First-principles data

| crystal | symmetry | system | theory | remark | result | experiment |
|---|---|---|---|---|---|---|
| MnFe<sub>3</sub>B<sub>4</sub> | Pm | ε<sub>biax</sub> = -2% in the (001) plane | DFT-r2SCAN | - | density of states N(E) averaged over approximately E<sub>F</sub> ± 0.2 eV 0.513 states/eV per atom; spin polarization near the Fermi level -31.18 %; maximum spin magnetic moment on a single atom 2.187 μB | - |
| TaTe<sub>2</sub> | R-3m | +3% [11-20] uniaxial strain | r2SCAN+rVV10 | - | calculated energy gap 0.00 eV | unstrained TaTe2 (C2/m): band gap 0 eV (metallic, no gap) |
| TiTa<sub>2</sub>CN<sub>2</sub> | P-3m1 | - | vdW-DF-cx | doubtful: it includes the strain energy of another functional's geometry | E<sub>form</sub> -1.44 eV atom⁻¹ | - |
| ZrCrN<sub>2</sub> | P4/mmm | - | DFT-r2SCAN | - | average volume per atom 10.9 Å³/atom | - |
| TaVO<sub>5</sub> | I4mm | at p = 5 GPa | PET-OMat-S+D3(BJ) (machine-learned potential) | - | average volume per atom 16.8 Å³/atom | TaVO5 (Pnma) at ambient pressure: volume 16.19 Å³/atom (diffraction) |
| CdZnSe<sub>2</sub> | P6<sub>3</sub>mc | ε<sub>biax</sub> = +1.5% in the (0001) plane | DFT-PBEsol | - | average volume per atom 25.7 Å³/atom | - |
| BaFe<sub>2</sub>P<sub>2</sub> | I4/mmm | at p = 2.5 GPa | DFT-PBEsol | - | calculated energy gap 0.00 eV | - |
| YInAl<sub>2</sub>O<sub>6</sub> | R32 | ε<sub>biax</sub> = -3% in the (0001) plane | PBE0 | - | calculated E<sub>g</sub> (direct) 5.012 eV | - |